Formula & Space group & Case & measured & Functional & Result \\
\hline
tetragonal Al3CoNiPt & P4mm & - & - & SevenNet-0 (machine-learned potential) & elastic stiffness coefficient c44 40.86 GPa; Poisson's ratio from the Hill-averaged bulk and shear moduli 0.425; polycrystalline P-wave velocity 4.915 km/s; transverse wave speed cT in a polycrystalline solid 1.777 km/s; elastic Debye temperature θD 256.5 K \\
trigonal NbSiTa & P3m1 & - & - & MACE-MPA-0 (machine-learned potential) & elastic stiffness coefficient c44 44.19 GPa; Poisson's ratio from the Hill-averaged bulk and shear moduli 0.415; polycrystalline P-wave velocity 4.371 km/s; transverse wave speed cT in a polycrystalline solid 1.664 km/s; elastic Debye temperature θD 217.6 K \\
face-centered cubic Pt & - & - & C44 76.5 GPa (single crystal, 300 K), plasma energy 5.15 eV (Drude fit by eye to infrared optical constants), Poisson's ratio 0.39, longitudinal speed of sound 3.96 km/s (polycrystal, 293 K), transverse speed of sound 1730 m/s, or 1.73 km/s (293 K) & r²SCAN & elastic stiffness coefficient c44 56.14 GPa; ħω_p (directional average) 8.849 eV; ⟨ρλ⟩ (orientational average) 3.605 10⁻¹⁶ Ω m²; Poisson's ratio from the Hill-averaged bulk and shear moduli 0.412; polycrystalline P-wave velocity 4.010 km/s; transverse wave speed cT in a polycrystalline solid 1.550 km/s \\
tetragonal AlB2N2P & I-4m2 & - & - & PET-MAD-S 1.6 (machine-learned potential) & elastic stiffness coefficient c44 189.8 GPa; Poisson's ratio from the Hill-averaged bulk and shear moduli 0.192; empirical Vickers hardness estimate 24.20 GPa; polycrystalline P-wave velocity 11.52 km/s; transverse wave speed cT in a polycrystalline solid 7.108 km/s; elastic Debye temperature θD 1107 K \\
cubic CTa & - & under 6 GPa & CTa (B1, Fm-3m) at ambient pressure: C44 153 GPa (single crystal, ultrasonics); CTa (NaCl type, Fm-3m) at ambient pressure: Debye temperature 572 K (from elastic constants); CTa (face centered cubic, Fm-3m) at ambient pressure: Poisson's ratio 0.24 & PBEsol & elastic stiffness coefficient c44 186.5 GPa; Poisson's ratio from the Hill-averaged bulk and shear moduli 0.236; polycrystalline P-wave velocity 6.809 km/s; transverse wave speed cT in a polycrystalline solid 4.004 km/s; elastic Debye temperature θD 598.6 K \\
B2 MgSc & - & - & - & PBEsol & elastic stiffness coefficient c44 56.26 GPa; ħω_p (directional average) 4.269 eV; ⟨ρλ⟩ (orientational average) 10.02 10⁻¹⁶ Ω m²; Poisson's ratio from the Hill-averaged bulk and shear moduli 0.257 \\
Heusler InNi2Zr & - & - & - & PBEsol & elastic stiffness coefficient c44 77.75 GPa; Poisson's ratio from the Hill-averaged bulk and shear moduli 0.329; polycrystalline P-wave velocity 5.175 km/s; transverse wave speed cT in a polycrystalline solid 2.612 km/s; elastic Debye temperature θD 352.6 K \\
3C-Ag & - & - & C44 46.1 GPa (A1, single crystal, 298 K, adiabatic), plasma energy 9 eV (approximate, Drude plasma energy), Poisson's ratio 0.37 (polycrystal, 295 K), longitudinal speed of sound 3.6 km/s (isotropic), transverse speed of sound 1690 m/s (fcc) & PBEsol & elastic stiffness coefficient c44 53.19 GPa; ħω_p (directional average) 9.197 eV; ⟨ρλ⟩ (orientational average) 8.369 10⁻¹⁶ Ω m²; Poisson's ratio from the Hill-averaged bulk and shear moduli 0.367; polycrystalline P-wave velocity 3.928 km/s; transverse wave speed cT in a polycrystalline solid 1.800 km/s \\
tetragonal HgMg2SSe2 & I-4m2 & - & - & PET-OMat-S (machine-learned potential) & elastic stiffness coefficient c44 23.82 GPa; Poisson's ratio from the Hill-averaged bulk and shear moduli 0.340; polycrystalline P-wave velocity 3.897 km/s; transverse wave speed cT in a polycrystalline solid 1.917 km/s; elastic Debye temperature θD 214.2 K \\
Ta3Ru2W & P4/mmm & - & - & MACE-MPA-0 (machine-learned potential) & elastic stiffness coefficient c44 83.66 GPa; Poisson's ratio from the Hill-averaged bulk and shear moduli 0.354; polycrystalline P-wave velocity 4.786 km/s; transverse wave speed cT in a polycrystalline solid 2.276 km/s; elastic Debye temperature θD 300.0 K \\
rock-salt HfB & Fm-3m & - & - & PBE & elastic stiffness coefficient c44 55.65 GPa; Poisson's ratio from the Hill-averaged bulk and shear moduli 0.282; polycrystalline P-wave velocity 5.112 km/s; transverse wave speed cT in a polycrystalline solid 2.817 km/s; elastic Debye temperature θD 386.6 K \\
B2 AuMg & - & - & - & optB88-vdW & elastic stiffness coefficient c44 48.02 GPa; ħω_p (directional average) 8.780 eV; ⟨ρλ⟩ (orientational average) 8.793 10⁻¹⁶ Ω m²; Poisson's ratio from the Hill-averaged bulk and shear moduli 0.339; polycrystalline P-wave velocity 3.516 km/s; transverse wave speed cT in a polycrystalline solid 1.735 km/s \\
tetragonal InPPt5 & P4/mmm & - & - & PET-OMAD-S (machine-learned potential) & elastic stiffness coefficient c44 48.50 GPa; Poisson's ratio from the Hill-averaged bulk and shear moduli 0.372; polycrystalline P-wave velocity 4.187 km/s; transverse wave speed cT in a polycrystalline solid 1.891 km/s; elastic Debye temperature θD 254.6 K \\
hexagonal Ag2AuIn & P-6m2 & - & - & r²SCAN & elastic stiffness coefficient c44 27.78 GPa; ħω_p (directional average) 7.227 eV; Drude ħω_p (ab-plane component) 7.219 eV; intraband plasma energy for polarisation parallel to the c axis 7.242 eV; ⟨ρλ⟩ (orientational average) 11.47 10⁻¹⁶ Ω m²; bulk resistivity × MFP, basal plane 11.05 10⁻¹⁶ Ω m² \\
RbLaS2 & R-3m & - & - & PET-OMAD-S (machine-learned potential) & elastic stiffness coefficient c44 20.28 GPa; Poisson's ratio from the Hill-averaged bulk and shear moduli 0.267; polycrystalline P-wave velocity 3.753 km/s; transverse wave speed cT in a polycrystalline solid 2.116 km/s; elastic Debye temperature θD 226.3 K \\
tetragonal CNbW & P4/nmm & - & - & SevenNet-0 (machine-learned potential) & elastic stiffness coefficient c44 72.55 GPa; Poisson's ratio from the Hill-averaged bulk and shear moduli 0.367; polycrystalline P-wave velocity 5.566 km/s; transverse wave speed cT in a polycrystalline solid 2.549 km/s; elastic Debye temperature θD 363.1 K \\